## I3Sc (space group R-3, No. 148)
rVV10 results
calculated band gap: 1.79 eV

## (110) MoTaW2 surface (space group P4mm, No. 99), 9.0 Å film
SG4 results
remark: doubtful: it includes the strain energy of another functional's geometry
surface energy: 3.42 J/m2

## (010) GeMn2Rh3 surface (space group Cmmm, No. 65), 12.8 Å film
hybrid DFT (HSE06) results
remark: doubtful: it includes the strain energy of another functional's geometry
surface energy: 1.80 J/m2

## YNiP2 (space group I-4m2), (100) surface, 3.8 Å film
r2SCAN+rVV10 results
surface energy: 1.49 J/m2

## (10-10) CuRh2Sc4Zn surface (space group R-3m, No. 166), 5.3 Å film
SG4 results
density of states within about 0.2 eV of the Fermi level: 0.906 states/eV per atom

## (110) Ir3MgZr2 surface (space group P4/mmm, No. 123), 9.3 Å film
DFT-LDA results
work function: 4.18 eV

## (010) Al4CaNi2Sc surface (space group Amm2, No. 38), 10.0 Å film
HISS results
work function: 4.04 eV

## (110) HfSe4Ti surface (space group Imma, No. 74), 12.9 Å film
MACE-MPA-0 (machine-learned potential) results
surface energy: 0.27 J/m2

## HgC4N2H4Br2 (space group C2/m), (100) surface, 11.9 Å film
HSE12s results
calculated smallest direct gap: 3.437 eV

## (11-20) BaGePd2 surface (space group P6_3/mmc, No. 194), 6.6 Å film
vdW-DF3-opt1 results
density of states within about 0.2 eV of the Fermi level: 0.697 states/eV per atom

## AsMnSe4 (space group C2/m, No. 12), 2D sheet, 2 layers
rVV10 results
density of states within about 0.2 eV of the Fermi level: 0.379 states/eV per atom
spin polarisation near the Fermi level: 11.40 %
largest spin moment on one atom: 2.750 μB

## InPd3Sn4Sr2 (space group P-4m2, No. 115), neutral palladium vacancy (8-fold site), 30-atom cell
DFT (r2SCAN) results
mean outward shift of the defect site's first shell of neighbours: 0.070 Å
largest shift of a host atom: 0.182 Å

## (100) CdMg2Se5Zn2 surface (space group Imm2, No. 44), 4.1 Å film
HISS results
calculated band gap: 3.86 eV

## MoIr5 (space group C2/m)
PET-OMAD-S (machine-learned potential) results
volume: 14.2 Å³/atom

## Pb2SnS2Se (space group Pm)
hybrid DFT (HSE06) results
calculated widest gap near the Fermi level: 0.426 eV
calculated gap between filled and empty levels: 0.426 eV

## ZrTiSi4 (space group P-1), (010) surface, 15.1 Å film
HSEsol results
work function: 3.84 eV

## AlN7Sc5Y (space group Cm, No. 8), nitrogen-site oxygen (site 2 of 7), 1 in 14
hybrid DFT (HSE06) results
remark: doubtful: it includes the strain energy of another functional's geometry
substitution energy: -2.82 eV

## CaO, calcium-site silver, 1 in 27
DFT (r2SCAN) results
net spin moment of the cell: 1 μB
largest spin moment on one atom: 0.329 μB

## F6ScZr (space group Fm-3m, No. 225), zirconium-site niobium, 1 in 4
DFT (r2SCAN) results
lattice constant a: 8.235 Å
mean distance from the doped site to its 6 nearest neighbours: 2.085 Å
change in volume per atom: -0.872 %

## C3N2Ti8 (space group C2/m, No. 12), titanium-site bismuth (next to 3 C and 1 N), 1 in 16
DFT (r2SCAN) results
density of states within about 0.4 eV of the Fermi level: 0.512 states/eV per atom

## (111) Pd surface, 17.9 Å film
DFT-LDA results
work function: 5.65 eV
experimental value: work function = 5.67 eV ((111) face, from a review of measurements)

## Ag2Br6Ru, neutral silver vacancy in a sheet, 36-atom cell
DFT (r2SCAN) results
ionization potential: 6.38 eV

## ZrTa2WC4 (space group R3m), (11-20) surface, 4.7 Å film
hybrid DFT (HSE06) results
remark: doubtful: it includes the strain energy of another functional's geometry
surface energy: 3.42 J/m2

## O4SiTi (space group P2_1/c, No. 14)
DFT (r2SCAN) results
calculated band gap: 1.91 eV